monoclinic Dy2O3 in C2/m
functional: HSE06
remark: 4f levels left out
theoretical minimum direct energy gap: 5.78 eV
theoretical band-gap energy (incl. SOC): 5.56 eV
experiment: Dy2O3 (Ia-3): band gap = 4.9 eV (optical edge), band gap = 4.9 eV

Ba(N₃)Cl in P2₁/m, #11
functional: HSE06
theoretical minimum direct energy gap: 5.54 eV

pseudocubic Si₃P₄ in P4̄3m, #215
functional: HSE06
theoretical minimum direct energy gap: 1.09 eV

SrGeTeO6 in P312
functional: HSE06
theoretical minimum direct energy gap: 5.32 eV
theoretical band-gap energy (incl. SOC): 5.14 eV